Simulation summary

According to BLYP, Ca1 La1 O6 Ru2 (space group Fm-3m, cubic) (remark: doubtful: it includes the strain energy of another functional's geometry) has a formation energy from the elements of -2.10 eV per atom.

According to SevenNet-l3i5 (machine-learned potential), Mn2 Ni1 S4 (space group Fd-3m, cubic) has a formation energy from the elements of -0.59 eV per atom.

At the r2SCAN level, In1 O3 Ti1 (space group R3c, rhombohedral) (remark: doubtful: it includes the strain energy of another functional's geometry) shows a formation energy from the elements of -2.37 eV per atom.

At the MACE-MPA-0 (machine-learned potential) level, ordered PbS0.5Se0.5 (space group R-3m, rhombohedral) shows a formation energy from the elements of -0.56 eV per atom.

At the PW91 level, ordered Ge0.5Si0.5O2 (space group R-3m, rhombohedral) (remark: doubtful: it includes the strain energy of another functional's geometry) shows a formation energy from the elements of -2.05 eV per atom.

According to r2SCAN+rVV10, As2 F1 Ga1 Hf1 (space group P-6m2, hexagonal) has a formation energy from the elements of -1.03 eV per atom.

According to PBE, ordered FeS0.5Se0.5 (space group P21/m, monoclinic) has a formation energy from the elements of -0.17 eV per atom.

According to PBEsol+D3(BJ), ordered Cd0.2Mg0.8S0.8Te0.2 (space group R3m, rhombohedral) has a formation energy from the elements of -1.20 eV per atom.

At the PBE level, Al1 Ga2 O6 Sc1 (space group R3, rhombohedral) (remark: doubtful: it includes the strain energy of another functional's geometry) shows a formation energy from the elements of -2.48 eV per atom.

At the rev-vdW-DF2 level, Cu1 Se1 (space group F-43m, cubic) shows a formation energy from the elements of -0.11 eV per atom. In the lab, Cu1 Se1 (P63/mmc) shows a formation enthalpy of -39.5 kJ/mol (298 K).

According to PBEsol, Mo1 Rh3 Zr2 (space group R-3m, rhombohedral) (remark: doubtful: it includes the strain energy of another functional's geometry) has a formation energy from the elements of -0.52 eV per atom.

According to PBE, Fe3 Se3 Tl1 (space group P63/m, hexagonal) has a formation energy from the elements of -0.29 eV per atom.

According to PBEsol, Bi1 Ga2 In1 O6 (space group P-3m1, trigonal) has a formation energy from the elements of -1.66 eV per atom.

At the PBE+U level, Eu1 Ge1 Ru2 (space group P63/mmc, hexagonal) shows a formation energy from the elements of -0.13 eV per atom.

At the PBEsol level, Sb2 Th1 (space group P4/nmm, tetragonal) shows a formation energy from the elements of -0.80 eV per atom.

According to LDA, ordered Mg0.375Zn0.625Se0.25Te0.75 (space group R3m, rhombohedral) has a formation energy from the elements of -0.61 eV per atom.

At the PBEsol level, Ba1 Si1 (space group Cmcm, orthorhombic) shows a formation energy from the elements of -0.50 eV per atom. As measured, Ba1 Si1 (Cmcm) has a formation enthalpy of -100 kJ/mol (give or take 0.03, by Knudsen effusion).

At the r2SCAN level, S8 Ta3 W1 (space group Cmmm, orthorhombic) shows a formation energy from the elements of -0.90 eV per atom.

According to PBE, C6 Hf1 Si5 (space group P3m1, trigonal) has a formation energy from the elements of -0.16 eV per atom.

According to vdW-DF-C09, HfSiCSn (space group P3m1) (remark: doubtful: it includes the strain energy of another functional's geometry) has a formation energy from the elements of 0.36 eV per atom.

At the LDA level, Ni1 W1 (space group P4/mmm, tetragonal) shows a formation energy from the elements of 0.04 eV per atom.

At the optB88-vdW level, TaWMo2Se8 (space group P3m1) (remark: doubtful: it includes the strain energy of another functional's geometry) shows a formation energy from the elements of -0.64 eV per atom.

According to PBE, Ni1 Pd1 (space group P-6m2, hexagonal) has a formation energy from the elements of 0.10 eV per atom.

At the r2SCAN+rVV10 level, MnWPAs (space group P3m1) (remark: not the ground state; doubtful: it includes the strain energy of another functional's geometry) shows a formation energy from the elements of -0.27 eV per atom.